Calculated properties

ErFeO3 [Pnma, No. 62]
functional: revPBE
remark: 4f moments left out
spin moment per Fe atom: 3.58 μB
measured: ordered moment 4.6 μB (orthorhombic perovskite, for Fe, neutron diffraction)

roaldite (Fe4N)
functional: r2SCAN+D3
spin moment per Fe atom: 3.11 μB
measured: ordered moment 2.01 μB (γ' antiperovskite, for Fe, face-centre site Fe II)

kagome Fe3Sn2 [R-3m, No. 166]
functional: LAK
spin moment per Fe atom: 2.97 μB
measured: ordered moment 2.1 μB (single crystal, for Fe, 5 K, saturation magnetization per Fe)

CaFeSi2O6 [C2/c, No. 15]
functional: optB88-vdW
spin moment per Fe atom: 3.40 μB

lawrencite (FeCl2) [R-3m, No. 166]
functional: DFT (PBEsol)
spin moment per Fe atom: 3.39 μB
measured: ordered moment 4.4 μB (hexagonal, for Fe, neutron diffraction)

spinel CdFe2O4 [Fd-3m, No. 227], on the r2SCAN+U structure
functional: PBEsol with its own U and V
spin moment per Fe atom: 3.95 μB

CaFe4Sb12 [Im-3, No. 204]
functional: RPBE
spin moment per Fe atom: 0.66 μB

α-Fe2O3 [R-3c, No. 167]
functional: r2SCAN+D4
spin moment per Fe atom: 3.69 μB
measured: ordered moment 5 μB (α, corundum, for Fe)